First-principles data

According to HSE, WOBr4 in I4, tetragonal ((001) biaxial strain, ε = -2.25%) has a computed Eg of 1.73 eV.

At the HSE06+D3(BJ) level, In2SSeTe in Pm, monoclinic (remark: doubtful: it includes the strain energy of another functional's geometry) shows a formation energy of -0.56 eV per atom.

At the MACE-MPA-0 (machine-learned potential) level, Ta2AlLaO8 in P2, monoclinic shows a min. optical phonon freq. at Γ (imag. as negative) of 32.15 1/cm.

At the HSE level, ZnPt3V2 in P4/mmm, tetragonal ((110) biaxial strain, ε = +1.6%) shows a density of states within about 0.2 eV of the Fermi energy of 0.334 states/eV per atom.

At the GFN1-xTB (tight binding) level, BiTe in Fm-3m, cubic ((001) biaxial strain, ε = -1.5%) shows a total energy per atom referenced to zero strain of 9.293 meV/atom and an average in-plane stress (σxx + σyy)/2 (tensile > 0) of -3.320 GPa.

At the HSE level, FeCo2PtN in P4/mmm (+1% biaxial strain in the (001) plane) shows a computed Eg of 0.00 eV.

According to HSE12, AlW4Ti5 in P4/mmm, tetragonal has a density of states within about 0.2 eV of the Fermi energy of 0.818 states/eV per atom.

According to r²SCAN, In3Al4AsBi6 in R3m, rhombohedral (in the In3Al4AsSb6 lattice) has a mean nearest-neighbour (NN) spacing of 2.689 Å and a mean Bi-site bond distance (CN = 4) of 2.734 Å.

According to GGA-PBEsol, TiAl2BaO6 in P4/mmm, tetragonal has an effective mass of electrons of 0.92 m_0.

Experimentally, C12H12Br2Cl2CuN2 (P-1) has a volume of 12.40 Å³/atom (111 K, diffraction). According to PET-OMat-S+D3(BJ) (machine-learned potential), C12H12Br2Cl2CuN2 in P-1, triclinic has a volume per atom of 12.0 Å³/atom.

At the rev-vdW-DF2 level, MnGeTe3 in R-3, rhombohedral (without spin polarization) shows a volume per atom of 24.7 Å³/atom.

At the PET-OMat-S (machine-learned potential) level, Ti2RuCu in P4/mmm, tetragonal shows a bulk modulus K of 156 GPa.

At the HSE level, SnNa2MgTe4 in I-4, tetragonal (remark: doubtful: it relaxed to a cell whose proportions differ from the given one's by over 8%) shows an elastic Debye temperature θD of 125.5 K.

According to HSE, HfIn2Br2I4 in C2/m, monoclinic has a shortest Hf–neighbor distance in the first coordination shell of 2.563 Å and a largest Hf–ligand distance in the first coordination shell of 2.856 Å.

According to GGA-PBEsol, GeSiCSn in I212121 (+1% uniaxial strain along [010]) has a total energy per atom referenced to zero strain of 0.742 meV/atom and a uniaxial stress σ (positive in tension) of 1.391 GPa.

At the optB88-vdW level, Sn3Ga5 in P4/mmm, tetragonal shows a formation energy of 0.08 eV per atom.